Simulation summary

* Bi₂Se₂Te (#12): r2SCAN+D3(BJ) lattice constant a 7.335 Å, lattice constant b 4.234 Å, lattice constant c 10.24 Å, density 7.564 g/cm³, mean distance to the nearest neighbour 2.940 Å, mean distance from Se to its 3 nearest neighbours 2.867 Å; vs expt.: Bi2Se2Te (tetradymite structure, R-3m): density = 7.94 g/cm³ (from X-ray cell)
* YScInN₃ (#156), -2% biaxial strain in the (0001) plane: r2SCAN lattice constant a 3.273 Å, lattice constant c 8.103 Å, density 6.421 g/cm³, mean distance to the nearest neighbour 2.299 Å, shortest distance from Sc to its first shell of neighbours 2.252 Å, longest distance from Sc to its first shell of neighbours 2.301 Å
* MgCd5S2Te4 (P3m1), at 1.5 GPa: HSE06 lattice constant a 4.421 Å, lattice constant c 21.65 Å, density 5.261 g/cm³, mean distance to the nearest neighbour 2.644 Å, shortest distance from Cd to its first shell of neighbours 2.522 Å, longest distance from Cd to its first shell of neighbours 2.815 Å
* ZrRhAl₅ (#123): r2SCAN lattice constant a 4.180 Å, lattice constant c 6.754 Å, density 4.630 g/cm³, mean distance to the nearest neighbour 2.611 Å
* Cs₃RbAuI₂Cl (#6): r2SCAN lattice constant a 9.031 Å, lattice constant b 5.196 Å, lattice constant c 9.038 Å, density 4.026 g/cm³, mean distance to the nearest neighbour 3.582 Å, β of the conventional cell 109.3 °
* LiLa2CuO2Se2 (P-4m2): r2SCAN lattice constant a 4.076 Å, lattice constant c 8.873 Å, density 6.062 g/cm³, mean distance to the nearest neighbour 2.445 Å
* SbSeCl (C2/m): HSE06+D3 lattice constant a 12.71 Å, lattice constant b 3.942 Å, lattice constant c 8.604 Å, density 4.633 g/cm³, mean distance to the nearest neighbour 2.666 Å, β of the conventional cell 128.3 °
* YScIn₂N₄ (#99), +2% biaxial strain in the (001) plane: HSE06 lattice constant a 3.392 Å, lattice constant c 9.084 Å, density 6.664 g/cm³, mean distance to the nearest neighbour 2.224 Å, shortest distance from Y to its first shell of neighbours 2.309 Å, longest distance from Y to its first shell of neighbours 2.400 Å
* MgScIrPt (#99): r2SCAN lattice constant a 3.237 Å, lattice constant c 6.136 Å, density 11.79 g/cm³, mean distance to the nearest neighbour 2.740 Å
* Mg₂Hg₃Se₃Te₂ (#160), +3% biaxial strain in the (0001) plane: r2SCAN lattice constant a 4.579 Å, lattice constant c 52.55 Å, density 5.965 g/cm³, mean distance to the nearest neighbour 2.687 Å, shortest distance from Se to its first shell of neighbours 2.571 Å, longest distance from Se to its first shell of neighbours 2.752 Å
* Sn₂GePb₅ (#35), +2% biaxial strain in the (001) plane: r2SCAN lattice constant a 9.603 Å, lattice constant b 9.695 Å, lattice constant c 6.569 Å, density 7.309 g/cm³, mean distance to the nearest neighbour 2.834 Å, shortest distance from Ge to its first shell of neighbours 2.740 Å
* Y₂In₂GaN₅ (#166), -0.75% biaxial strain in the (10-10) plane: HSE06 lattice constant a 3.341 Å, lattice constant c 39.14 Å, density 7.260 g/cm³, mean distance to the nearest neighbour 2.294 Å, shortest distance from N to its first shell of neighbours 2.210 Å, longest distance from N to its first shell of neighbours 2.370 Å
* CsVTe₂ (#15): r2SCAN lattice constant a 8.252 Å, lattice constant b 13.69 Å, lattice constant c 6.400 Å, density 4.393 g/cm³, mean distance to the nearest neighbour 2.950 Å, β of the conventional cell 113.3 °
* AlSn₃Cu₂ (#42): r2SCAN lattice constant a 5.361 Å, lattice constant b 9.251 Å, lattice constant c 9.235 Å, density 7.399 g/cm³, mean distance to the nearest neighbour 2.743 Å, shortest distance from Sn to its first shell of neighbours 2.756 Å
* hexagonal gallium monophosphide, at 1.5 GPa: r2SCAN lattice constant a 3.821 Å, lattice constant c 6.304 Å, density 4.197 g/cm³, mean distance to the nearest neighbour 2.345 Å, shortest distance from Ga to its first shell of neighbours 2.345 Å, longest distance from Ga to its first shell of neighbours 2.355 Å; vs expt.: GaP (P63mc): a = 3.842, c = 6.335 Å (nanostructure, synchrotron X-ray diffraction); GaP (zinc blende, F-43m) at ambient pressure: density = 4.1 g/cm³ (direct measurement)
* Ba₃Mg₂Zn (#123): r2SCAN lattice constant a 4.253 Å, lattice constant c 12.96 Å, density 3.724 g/cm³, mean distance to the nearest neighbour 3.665 Å
* ScGaZnO₄ (#160), +0.75% biaxial strain in the (0001) plane: r2SCAN lattice constant a 3.296 Å, lattice constant c 25.34 Å, density 5.100 g/cm³, mean distance to the nearest neighbour 1.967 Å, shortest distance from Zn to its first shell of neighbours 1.956 Å, longest distance from Zn to its first shell of neighbours 1.994 Å
* InAl₃P₃As (#25), -0.75% biaxial strain in the (001) plane: r2SCAN lattice constant a 3.951 Å, lattice constant b 3.951 Å, lattice constant c 11.36 Å, density 3.407 g/cm³, mean distance to the nearest neighbour 2.406 Å, shortest distance from In to its first shell of neighbours 2.526 Å
* ordered Ge₀.₃Si₀.₇ (#44), +0.5% uniaxial strain along [010]: HSE06 lattice constant a 3.892 Å, lattice constant b 3.914 Å, lattice constant c 27.49 Å, density 3.287 g/cm³, mean distance to the nearest neighbour 2.378 Å, shortest distance from Ge to its first shell of neighbours 2.396 Å
* BaMg₂O₃ (#71), -1.5% biaxial strain in the (010) plane: PBEsol lattice constant a 3.515 Å, lattice constant b 4.228 Å, lattice constant c 10.44 Å, density 5.005 g/cm³, mean distance to the nearest neighbour 2.128 Å, shortest distance from Mg to its first shell of neighbours 1.989 Å
* RbO₂Cl (#63), +1% biaxial strain in the (001) plane: r2SCAN lattice constant a 6.413 Å, lattice constant b 6.526 Å, lattice constant c 7.755 Å, density 3.129 g/cm³, mean distance to the nearest neighbour 1.921 Å, shortest distance from O to its first shell of neighbours 1.574 Å
* sphalerite (zinc monosulfide), +1% biaxial strain in the (111) plane: r2SCAN lattice constant a 5.411 Å, density 4.086 g/cm³, mean distance to the nearest neighbour 2.336 Å, shortest distance from S to its first shell of neighbours 2.336 Å, longest distance from S to its first shell of neighbours 2.345 Å, strain normal to the (111) plane -0.658 %; vs expt.: unstrained ZnS (F-43m): density = 4080 kg/m³ (polycrystal, standard CVD); unstrained ZnS (zinc blende, F-43m): a = 5.42 Å (300 K)
* In₂Al₂N₃P (#8), +0.5% uniaxial strain along [001]: r2SCAN lattice constant a 12.73 Å, lattice constant b 3.501 Å, lattice constant c 6.069 Å, density 4.890 g/cm³, mean distance to the nearest neighbour 2.021 Å, shortest distance from P to its first shell of neighbours 2.269 Å
* Fe2AlSi (P4/mmm): r2SCAN lattice constant a 2.777 Å, lattice constant c 5.585 Å, density 6.431 g/cm³, mean distance to the nearest neighbour 2.385 Å, shortest distance from Al to its first shell of neighbours 2.461 Å, longest distance from Al to its first shell of neighbours 2.793 Å